DFT results

With DFT-HSE06, we obtain for X2-yttrium oxyorthosilicate (#15) (-2% (001) biaxial strain) a calculated lowest direct band-gap energy E_dir of 6.642 eV. In experiments on unstrained Y2SiO5 (C2/c), the optical gap is 6.69 eV (8 K).
Calculations on Br₂GeLa₂ (#164) (+3.38% [11̄00]/[112̄0] shear strain) with HSE06+D3 yield a calculated lowest direct band-gap energy E_dir of 0.722 eV, a directional harmonic mean hole mass ⟨1/mh*⟩⁻¹ of 0.776 m₀, an E_strain of 2.916 meV atom⁻¹ and a shearing stress (τ) of 0.816 GPa.
Calculations on BaO₄PbSn (#36) with DFT (LDA) yield a calculated lowest direct band-gap energy E_dir of 3.039 eV.
Calculations on BiFeTe (#14) (with the lattice vectors of FeSbTe) with DFT-HSE06 yield a calculated lowest direct band-gap energy E_dir of 1.005 eV.
Calculations on MnO₃Pt (#148) with DFT (LDA) yield a calculated lowest direct band-gap energy E_dir of 0.850 eV.
With r²SCAN+D3(BJ), we obtain for WO2 (R3m) a calculated lowest direct band-gap energy E_dir of 1.700 eV.
Calculations on Pb3MoO6 (C2/m) with M06-SX yield a calculated lowest direct band-gap energy E_dir of 2.357 eV.
Calculations on β-stannous sulfide (+1% (001) biaxial strain) with TASK yield a calculated lowest direct band-gap energy E_dir of 1.665 eV. Measurements on unstrained SnS (orthorhombic layered, Pnma) find a smallest direct gap of 1.33 eV (single crystal, 300 K, spectroscopic ellipsometry).
With DFT-PBEsol, we obtain for N₃PZn₂ (#36) a calculated lowest direct band-gap energy E_dir of 3.343 eV.
Calculations on copper cyanide (CuCN) (#183) with DFT (LDA) yield a calculated lowest direct band-gap energy E_dir of 3.120 eV.
Calculations on C₁₀H₁₄O₄Pt (#2) (-2.4% (001) biaxial strain, out-of-plane dimension fixed) with HSE06+D3 yield a calculated lowest direct band-gap energy E_dir of 3.694 eV, an E_strain of 1.951 meV atom⁻¹ and a mean in-plane normal stress in the tension-positive convention of -0.972 GPa.
With DFT-HSE06, we obtain for Li2Pb2Se3 (C2/m) (on the lattice of Li2Sn2Se3) a calculated lowest direct band-gap energy E_dir of 1.212 eV.
With DFT-HSE06, we obtain for ordered Hg₀.₅Cd₀.₅Se₀.₅Te₀.₅ (#31) a calculated lowest direct band-gap energy E_dir of 0.436 eV.
With DFT-HSE06, we obtain for ordered CdAs₀.₇₅P₁.₂₅ (#1) a calculated lowest direct band-gap energy E_dir of 2.267 eV.
Calculations on O₆SnSr₂Zr (#25) with PBE0@PBE yield a calculated lowest direct band-gap energy E_dir of 5.480 eV.
Calculations on ordered Cs₀.₂₅Li₀.₇₅TaSe₃ (#204) with DFT-HSE06 yield a calculated lowest direct band-gap energy E_dir of 0.235 eV.
Calculations on CdCu₂O₄ (#88) with DFT-HSE06 yield a calculated lowest direct band-gap energy E_dir of 1.724 eV.
With HSE06+D3(BJ), we obtain for arsenic(II) sulfide (AsS) (#15) a calculated lowest direct band-gap energy E_dir of 2.264 eV.
Calculations on Ga3Al2As4Sb (Cm) with DFT-r2SCAN yield a calculated lowest direct band-gap energy E_dir of 1.172 eV.
Calculations on MgCd4Zn3S8 (P3m1) (+0.8% uniaxial strain along [0001]) with DFT-PBEsol yield a calculated lowest direct band-gap energy E_dir of 1.203 eV.
Calculations on CuHSe (#40) with B3PW91 yield a calculated lowest direct band-gap energy E_dir of 1.874 eV and a median ħω of optical transitions of 5.807 eV.
With r²SCAN+rVV10, we obtain for C₂₄H₁₈N₆ (#2) (-1.2% (010) biaxial strain) a calculated lowest direct band-gap energy E_dir of 0.296 eV.
With DFT (LDA), we obtain for ordered Cd₀.₇₅Mg₀.₂₅S (#166) a calculated lowest direct band-gap energy E_dir of 0.542 eV.
Calculations on Mg3SnSi2O8 (C2/m) (-1% biaxial strain in the (100) plane) with DD-RSH-CAM yield a calculated lowest direct band-gap energy E_dir of 4.649 eV.